DFT results

ordered GaTe0.5Se0.5 in P3m1, #156 / PBE+D3(BJ) / V/N: 27 Å³/atom
Sn8AuCo in C222, #21 / DFT (r2SCAN) / V/N: 24 Å³/atom
ReSeTe in P-6m2, #187 / PBE+D3(BJ) / V/N: 22 Å³/atom
Cr2WB3 in Amm2, #38, (001) in-plane biaxial strain of -1% / PET-OMat-S (machine-learned potential) / V/N: 9 Å³/atom
TaO2F (tantalum dioxyfluoride) in P4/mmm, #123 / DFT (PBEsol) / V/N: 15 Å³/atom
SiC (silicon carbide) in Cm, #8 / DFT (r2SCAN) / V/N: 11 Å³/atom; vs experimental value: SiC (51-layer polytype, R3m): volume 10.34 Å³/atom (diffraction)
C40 VSi2 in P6422, -1.6% uniaxial strain along [11-20] / DFT (PBE) / V/N: 13 Å³/atom; vs experimental value: unstrained VSi2 (P6422): volume 12.82 Å³/atom (diffraction)
NbWSSe3 in P3m1, +1% biaxial strain in the (0001) plane / PBE+D3(BJ) / V/N: 20 Å³/atom